First-principles data

We ran DFT-PBE on MgSiN2 (space group P3m1) (remark: without LO-TO splitting) and found that its highest phonon wavenumber at q = 0 (without LO–TO splitting) is 1024 1/cm. As measured, MgSiN2 (wurtzite-derived orthorhombic, Pna21) has a highest zone-centre phonon of 1026 cm⁻¹ (powder, Raman). When SrPtZn (space group Ima2) is calculated with SevenNet-l3i5 (machine-learned potential) (remark: without LO-TO splitting), the highest phonon wavenumber at q = 0 (without LO–TO splitting) is 152 1/cm. When rock-salt VC (space group Fm-3m) is calculated with DFT-r2SCAN (remark: without LO-TO splitting), the highest phonon wavenumber at q = 0 (without LO–TO splitting) is 535 1/cm. We ran DFT-PBEsol on Cs3BrI2 (space group P4/mmm) (+1.5% biaxial strain in the (001) plane) (remark: without LO-TO splitting) and found that its highest phonon wavenumber at q = 0 (without LO–TO splitting) is 85 1/cm. We ran DFT-PBEsol on InGaAlP3 (space group Imm2) (remark: without LO-TO splitting) and found that its highest phonon wavenumber at q = 0 (without LO–TO splitting) is 426 1/cm. We ran PET-MAD-S 1.6 (machine-learned potential) on Ag5CuSn2 (space group Pm) (remark: without LO-TO splitting) and found that its highest phonon wavenumber at q = 0 (without LO–TO splitting) is 162 1/cm. We ran DFT-r2SCAN on B1 NbC (+2.4% biaxial strain in the (001) plane) (remark: without LO-TO splitting) and found that its highest phonon wavenumber at q = 0 (without LO–TO splitting) is 532 1/cm. In the lab, unstrained NbC (Fm-3m) shows a zone-centre TO phonon of 17 THz (zone-centre optical mode, TO and LO not distinguished). When CaSe2 (space group I4/mmm) is calculated with PET-OMAD-S+D3(BJ) (machine-learned potential) (remark: without LO-TO splitting), the highest phonon wavenumber at q = 0 (without LO–TO splitting) is 247 1/cm. We ran DFT-PBEsol on Ti2CO2 (space group I-4m2) (at 6 GPa) (remark: without LO-TO splitting) and found that its highest phonon wavenumber at q = 0 (without LO–TO splitting) is 731 1/cm. When LiOH (space group P21/m) is calculated with PBE+D3(BJ) (remark: without LO-TO splitting), the highest phonon wavenumber at q = 0 (without LO–TO splitting) is 3706 1/cm. As measured, LiOH (P4/nmm) has a highest zone-centre phonon of 3678 cm⁻¹ (powder, infrared absorption). When Sc2InGaO6 (space group R3) is calculated with DFT-PBEsol (remark: without LO-TO splitting), the highest phonon wavenumber at q = 0 (without LO–TO splitting) is 634 1/cm. When GeSi2 (space group C2/m) (-1.5% biaxial strain in the (001) plane) is calculated with Tersoff (force field) (remark: without LO-TO splitting), the highest phonon wavenumber at q = 0 (without LO–TO splitting) is 547 1/cm. We ran PET-OMat-S (machine-learned potential) on Zn2NiH4 (space group Cmmm) (remark: without LO-TO splitting) and found that its highest phonon wavenumber at q = 0 (without LO–TO splitting) is 1886 1/cm. When Sr2H2ClBr (space group P4mm) is calculated with SevenNet-l3i5 (machine-learned potential) (remark: without LO-TO splitting), the highest phonon wavenumber at q = 0 (without LO–TO splitting) is 1063 1/cm. When LiBiO3 (space group R-3c) is calculated with DFT-PBEsol (remark: without LO-TO splitting), the highest phonon wavenumber at q = 0 (without LO–TO splitting) is 620 1/cm. When TaRhCo2 (space group P4/mmm) (+0.75% biaxial strain in the (100) plane) is calculated with DFT-PBEsol (remark: without LO-TO splitting), the highest phonon wavenumber at q = 0 (without LO–TO splitting) is 253 1/cm. We ran MACE-MPA-0 (machine-learned potential) on YB5C (space group P4mm) (remark: without LO-TO splitting) and found that its highest phonon wavenumber at q = 0 (without LO–TO splitting) is 1332 1/cm. When ZnSnPAs (space group Pmm2) (+1% uniaxial strain along [010], other dimensions held) is calculated with rev-vdW-DF2 (remark: without LO-TO splitting), the highest phonon wavenumber at q = 0 (without LO–TO splitting) is 299 1/cm. We ran PET-OMat-S (machine-learned potential) on MnCuTi2O6 (space group R3) (remark: without LO-TO splitting) and found that its highest phonon wavenumber at q = 0 (without LO–TO splitting) is 729 1/cm. We ran optB88-vdW on 1T-HfSe2 (-3% biaxial strain in the (0001) plane) (remark: without LO-TO splitting) and found that its highest phonon wavenumber at q = 0 (without LO–TO splitting) is 226 1/cm. When rock-salt ScN (space group Fm-3m) is calculated with LAK (remark: without LO-TO splitting), the highest phonon wavenumber at q = 0 (without LO–TO splitting) is 315 1/cm. When ScN (Fm-3m) is measured, the highest zone-centre phonon is 340.7 cm⁻¹ (film, spectroscopic ellipsometry). When P (space group Cmce) (+2.4% biaxial strain in the (010) plane) is calculated with PBE+D4 (remark: without LO-TO splitting), the highest phonon wavenumber at q = 0 (without LO–TO splitting) is 444 1/cm. In experiments on unstrained P (orthorhombic A17 black phosphorus, Cmce), the highest zone-centre phonon is 467 cm⁻¹ (Raman). We ran r2SCAN+rVV10 on 1T-TaSe2 (-2% biaxial strain in the (0001) plane) (remark: without LO-TO splitting) and found that its highest phonon wavenumber at q = 0 (without LO–TO splitting) is 276 1/cm. We ran DFT-PBEsol on ordered Cd0.5Zn0.5Se (space group R3m) (remark: without LO-TO splitting) and found that its highest phonon wavenumber at q = 0 (without LO–TO splitting) is 211 1/cm. When RuCuAl2 (space group P4/mmm) is calculated with DFT (LDA) (remark: without LO-TO splitting), the highest phonon wavenumber at q = 0 (without LO–TO splitting) is 418 1/cm. We ran DFT (LDA) on ordered Ge0.75Si0.25 (space group R3m) (+3.6% shear strain between [0001] and [11-20]) (remark: without LO-TO splitting) and found that its highest phonon wavenumber at q = 0 (without LO–TO splitting) is 401 1/cm. We ran DFT-PBEsol on ordered Sn0.5Ge0.5O2 (space group Cmmm) (+1% biaxial strain in the (001) plane) (remark: without LO-TO splitting) and found that its highest phonon wavenumber at q = 0 (without LO–TO splitting) is 755 1/cm. We ran DFT-PBE on B3 AlAs (remark: without LO-TO splitting) and found that its highest phonon wavenumber at q = 0 (without LO–TO splitting) is 346 1/cm. When AlAs (F-43m) is measured, the highest zone-centre phonon is 363 cm⁻¹ (zinc blende, Raman). We ran DFT-PBEsol on Ni2Si (space group Fm-3m) (remark: without LO-TO splitting) and found that its highest phonon wavenumber at q = 0 (without LO–TO splitting) is 406 1/cm. We ran PET-OMat-S (machine-learned potential) on ZnSiN2 (space group P3m1) (+2.4% biaxial strain in the (0001) plane) (remark: without LO-TO splitting) and found that its highest phonon wavenumber at q = 0 (without LO–TO splitting) is 982 1/cm. When Al2PBi (space group R-3m) is calculated with SevenNet-l3i5 (machine-learned potential) (remark: without LO-TO splitting), the highest phonon wavenumber at q = 0 (without LO–TO splitting) is 277 1/cm. When rock-salt InN is calculated with DFT-PBE (remark: without LO-TO splitting), the highest phonon wavenumber at q = 0 (without LO–TO splitting) is 253 1/cm. In the lab, InN (F-43m) shows a highest zone-centre phonon of 457 cm⁻¹ (film, Raman scattering).